## Mn$_{3}$P in I4mm, tetragonal
r2SCAN results
volume: 12.8 Å³ per atom
measured: Mn3P (I-4): volume = 12.13 Å³/atom (diffraction)

## K6Ta3Nb3O12(BO3)4 in P-62m
r2SCAN results
bulk modulus K: 134 GPa

## CuZn$_{2}$ in Cmcm, orthorhombic
r²SCAN+rVV10 results
total magnetic moment per atom: 0.00 μ_B/atom

## Dy$_{2}$Ir$_{3}$Al (01-15) in R-3m, rhombohedral
r2SCAN results
surface energy: 1.92 J m-2

## LiMg$_{4}$V$_{3}$O$_{12}$ in I-42d, tetragonal, temperature: 300
Boltzmann equation in the hybrid HSE06 results
average frequency-normalised phonon broadening at 300 K at the HSE06 level: 25.4 %

## PbInSeI in Pmn21
HSE06 results
calculated minimum direct band gap: 1.48 eV
bandgap calculated with spin–orbit coupling (SOC): 1.13 eV

## Ra$_{3}$Bi$_{4}$O$_{12}$ in Im-3m, cubic
r2SCAN results
calculated energy band gap: 0.00 eV

## Sb$_{2}$TeSe$_{2}$ in R3m, rhombohedral
rev-vdW-DF2 results
calculated minimum direct band gap: 0.34 eV

## BaBe$_{8}$As$_{2}$P$_{4}$ (107) in I-4m2, tetragonal
r²SCAN+rVV10 results
surface energy: 0.74 J m-2

## RaNbO3 in Pm-3m
HSE06 results
density ρ: 8.70 g/cm^3
formation energy with respect to competing phases: 43 meV/atom

## Fe2Pt3 in Fdd2
r2SCAN results
enthalpy of formation: -0.24 eV per atom

## CsRbSnBrCl$_{5}$ in Imm2, orthorhombic
r2SCAN results
volume: 31.6 Å³ per atom

## Hg$_{2}$GeTe$_{4}$ in I-4, tetragonal, temperature: 300
derived from AMSET without the carriers' screening of phonons (r²SCAN's bands fitted to HSE06's, with spin-orbit coupling), and from the phonons' Boltzmann equation (r²SCAN+rVV10) results
maximum p-type thermoelectric figure of merit at 600 K (κ$_{L}$ scaled from 300 K): 0.79

## IrTe$_{3}$ (310) in Im-3, cubic
r²SCAN+rVV10 results
surface energy: 0.16 J m-2

## thorium dodecaboride (100) in Fm-3m, cubic
r2SCAN results
surface energy: 2.87 J m-2

## magnesium cobaltite in P2/m, monoclinic
HSE06 results
calculated minimum direct band gap: 3.32 eV

## rhombohedral bismuth ferrite
r²SCAN+U, with HSE06's ε∞ results
highest zone-centre phonon wavenumber with the longitudinal-optical (LO) correction: 654 cm⁻¹

## LaZn2PN4 in I-42m
HSE06 results
calculated minimum direct band gap: 3.75 eV

## Ca$_{4}$Cu$_{5}$O$_{10}$ in Cmme, orthorhombic
r²SCAN+U results
volume: 12.2 Å³ per atom

## B1 aluminum phosphide, spin-orbit: if heavy
linear response in r²SCAN results
dimensionless e-ph coupling constant: 0.89

## CsAlSeS in Cc, temperature: 300
r2SCAN results
κ$_{L}$ along the highest-κ direction at 300 K (r2SCAN, BTE): 2.15 W m⁻¹ K⁻¹
average LTC at 300 K excluding isotope scattering, from r2SCAN Boltzmann transport calculations: 0.96 W m⁻¹ K⁻¹
relative weight of four-phonon processes in the scattering of heat-conducting phonons at 300 K (r2SCAN Boltzmann transport): 20.0 %
phonon mean free path at 50% cumulative lattice thermal conductivity at 300 K (BTE, r2SCAN): 3.6 nm
r2SCAN phonon thermal conductivity in the a direction at 300 K from Boltzmann transport theory: 0.66 W m⁻¹ K⁻¹
b-axis κ$_{l}$ at T = 300 K obtained by solving the BTE with the r²SCAN functional: 0.32 W m⁻¹ K⁻¹

## beta1-NiZn in P4/mmm, tetragonal
r2SCAN results
volume: 11.6 Å³ per atom
measured: volume = 12.19 Å³/atom (diffraction)

## PtSiS in Pbca, orthorhombic
Boltzmann equation in r²SCAN+rVV10 results
ratio of coherence conductivity κ$_{c}$ to total lattice thermal conductivity κ$_{L}$ at 300 K (BTE with the r2SCAN functional): 0.00 %
κ$_{L}$ anisotropy (max/min) at 300 K from the r²SCAN phonon BTE: 1.51
lattice thermal conductivity along the least conductive direction at 300 K (BTE, r2SCAN): 22.28 W m⁻¹ K⁻¹
mean phonon Γ/ω at 300 K (r2SCAN BTE): 0.30 %
r²SCAN+rVV10 κ$_{l}$,avg at T = 300 K: 29.2 W m⁻¹ K⁻¹

## Zr$_{7}$MnCo$_{12}$CuSn$_{7}$ in F-43m, cubic
r2SCAN results
density ρ: 8.39 g/cm^3
formation energy with respect to competing phases: 86 meV/atom
E$_{coh}$: 4.83 eV per atom
DOS at the Fermi level: 0.31 per eV per atom

## LiBe$_{2}$AlS$_{4}$ in I-4, tetragonal
r2SCAN results
density ρ: 2.24 g/cm^3
E$_{coh}$: 4.37 eV per atom

## ZrNb13N in P4/mmm
r2SCAN results
density ρ: 8.42 g/cm^3
formation energy with respect to competing phases: 6 meV/atom
E$_{coh}$: 6.53 eV per atom
DOS at the Fermi level: 1.25 per eV per atom

## chalcopyrite BeSiAs$_{2}$, temperature: 300, mass of: Si, mass: 72.6
Boltzmann equation in r²SCAN, with Si's mass set to 72.6 results
off-diagonal share of the phonon thermal conductivity at 300 K from r2SCAN Boltzmann transport with one atomic species assigned a different mass: 0.29 %
four-phonon contribution to the total scattering rate of heat-carrying phonons at 300 K with one element's mass modified (BTE, r2SCAN): 5.7 %
phonon MFP at 50% κ$_{L}$ accumulation at 300 K from the r2SCAN BTE with the atomic mass of one element modified: 494.3 nm
κ$_{L}$ along a at 300 K (BTE, r2SCAN, one element's mass modified): 59.10 W m⁻¹ K⁻¹
r2SCAN lattice thermal conductivity κ$_{lat}$ in the b direction at 300 K from the Boltzmann transport equation with one element's mass altered: 59.10 W m⁻¹ K⁻¹
κ$_{L}$ along c at 300 K (r2SCAN BTE, mass of one atomic species changed): 57.51 W m⁻¹ K⁻¹

## LaMgBiO in P4/nmm, tetragonal
HSE06 results
enthalpy of formation: -1.91 eV per atom

## ScHf$_{2}$Pt$_{3}$SnGeBi in Imm2, orthorhombic
HSE06 results
calculated minimum direct band gap: 0.97 eV

## Ga6Al4O15 in C2/m
r2SCAN results
total magnetic moment per atom: 0.00 μ_B/atom

## Co$_{3}$Ni in P6$_{3}$/mmc, hexagonal
r2SCAN results
volume: 10.6 Å³ per atom

## TiAl$_{2}$B$_{6}$ in P6/mmm, hexagonal
r2SCAN results
density ρ: 3.63 g/cm^3
formation energy with respect to competing phases: 24 meV/atom
E$_{coh}$: 5.84 eV per atom
DOS at the Fermi level: 0.13 per eV per atom